{"formula": "hexagonal SnFe3", "case": "ε_[1-100] = +0.5%, uniaxial", "xc": "r²SCAN", "volume [Å³ per atom]": 14, "observed": "unstrained SnFe3 (P63/mmc): volume = 13.98 Å³/atom (diffraction)"}
{"formula": "tetragonal GaZnTi2", "sg": "P4/mmm, No. 123", "xc": "PET-MAD-S 1.6 (machine-learned potential)", "volume [Å³ per atom]": 15}
{"formula": "tetragonal RuWVTa", "sg": "P4mm, No. 99", "case": "ε_[110] = -3%, uniaxial", "xc": "rVV10", "volume [Å³ per atom]": 16}
{"formula": "B4N3P", "sg": "P3m1", "xc": "PET-OMat-S (machine-learned potential)", "volume [Å³ per atom]": 7}